As measured, Ge0.3Si0.7 (alloy, Fd-3m) has a highest zone-centre phonon of 499 cm⁻¹ (film, Raman). Within GFN1-xTB (tight binding), ordered Ge0.3Si0.7 (No. 44) (remark: without LO-TO splitting) is found to have an ω_max(Γ) of 434 cm⁻¹. Within MACE-MPA-0 (machine-learned potential), AuInO2 (P3m1) (remark: without LO-TO splitting) is found to have an ω_max(Γ) of 344 cm⁻¹. Within r²SCAN, AgGa (No. 221) (remark: without LO-TO splitting) is found to have an ω_max(Γ) of 114 cm⁻¹. CSi5 (No. 157) was studied in GFN1-xTB (tight binding) (remark: without LO-TO splitting), where its ω_max(Γ) equals 584 cm⁻¹. In experiments on CuInS2 (I-42d), the highest zone-centre phonon is 328 cm⁻¹ (infrared spectroscopy). Within r²SCAN, CuAu-ordered CuInS2 (P-4m2) (remark: without LO-TO splitting) is found to have an ω_max(Γ) of 306 cm⁻¹. Within GGA-PBEsol, ordered Hf0.5Zr0.5 (No. 187) (remark: without LO-TO splitting) is found to have an ω_max(Γ) of 135 cm⁻¹. Pd3AuCu4 (No. 25) was studied in EAM (force field) (remark: without LO-TO splitting), where its ω_max(Γ) equals 224 cm⁻¹. Within GGA-PBEsol, ordered Hf0.5Zr0.5C (No. 123) (-2.4% [001] uniaxial strain) (remark: without LO-TO splitting) is found to have an ω_max(Γ) of 608 cm⁻¹.